Compound  Symmetry  System  Functional  Remark  Result  expt.
Cu6InSn  P-6m2, hexagonal  -  SevenNet-l3i5 (machine-learned potential)  without LO-TO splitting  top optical phonon 220 cm-1  -
W2Ta3Ni  Cm, monoclinic  -  r2SCAN+rVV10  -  energy of formation 0.21 eV/atom  -
PbSnMgSe3  I4mm, tetragonal  -  r2SCAN+SOC  -  calculated band gap 0.42 eV  -
LiZrCoPb  P4222  -  BEEF-vdW  doubtful: it includes the strain energy of another functional's geometry  energy of formation -0.06 eV/atom  -
Re2MoTe6  C2/m, monoclinic  at a pressure of 8 GPa  rev-vdW-DF2  -  density of states within about 0.2 eV of the Fermi level 0.469 states/eV per atom  -
Li2SnTe3  Imm2, orthorhombic  -  SCAN0  -  calculated smallest direct gap 2.093 eV  -
2H-InAgO2  -  -  WC  doubtful: the gap is so narrow that the bands may be inverted  mean electron mass 0.29 m_e  -
CsLiTlBi  R3m, rhombohedral  -  DFT (LDA)  doubtful: the gap is so narrow that the bands may be inverted  hole mass (harmonic mean over directions) 0.316 m_e  -
Ba2MgS2Br2  I4/mmm, tetragonal  -  WC  -  energy of formation -2.21 eV/atom  -
Rh3Pb2S2  R-3m, rhombohedral  -1.6% (0001) biaxial strain  TPSS  -  density of states within about 0.2 eV of the Fermi level 0.482 states/eV per atom  -
Mg2LaAs2  P-3m1, trigonal  -  revTPSS  -  density of states within about 0.2 eV of the Fermi level 0.361 states/eV per atom  -
In2GaAlP4  R3m, rhombohedral  -0.8% (0001) biaxial strain  DFT (r2SCAN)  -  strain normal to the (0001) plane 0.430 %  -
La2Pd2Cd  P4/mbm, tetragonal  -  DFT-PBEsol  -  energy of formation -0.73 eV/atom  -
VCrAs2  Pmc21, orthorhombic  -  DFT (r2SCAN)  -  volume 14.5 Å³/atom  -
AgCu2AsSe4  P-42m, tetragonal  -  MACE-MPA-0 (machine-learned potential)  -  energy of formation 0.02 eV/atom  -
VWS3Se  P3m1, trigonal  -  HISS  -  largest spin moment on one atom 1.197 μB  -
C10H6Tl2F4N4  C2/m  at 4 GPa  rVV10  -  lowest optical phonon at the zone centre (negative if imaginary) -26.84 cm⁻¹  -
Y2MnPt4As3  P-4m2, tetragonal  -  DFT-PBEsol  -  net moment 0.42 μB/atom  -
2H-gallium phosphide  -  at a pressure of 4 GPa  hybrid DFT (HSE06)  -  volume 19.5 Å³/atom  GaP (F-43m) at ambient pressure: volume = 20.24 Å³/atom (diffraction)
C6H4S4  P-1  at 2 GPa  HSE06+D3(BJ)  doubtful: the cell isn't fully relaxed  lowest optical phonon at the zone centre (negative if imaginary) 33.72 cm⁻¹  -
Pb2BiNbO6  C2/m, monoclinic  -  DFT-PBEsol  -  calculated band gap 1.65 eV  -
Pt5PbGe  P4/mmm, tetragonal  -  PET-OMAD-S (machine-learned potential)  -  lowest optical phonon at the zone centre (negative if imaginary) 59.25 cm⁻¹  -
KFeO3  Pm-3m, cubic  -  DFT (r2SCAN)  doubtful  elastic constant C12 68.03 GPa  -
Cs2ZnGeSe4  P4/nbm, tetragonal  -  DFT (r2SCAN)  -  calculated band gap 1.62 eV  -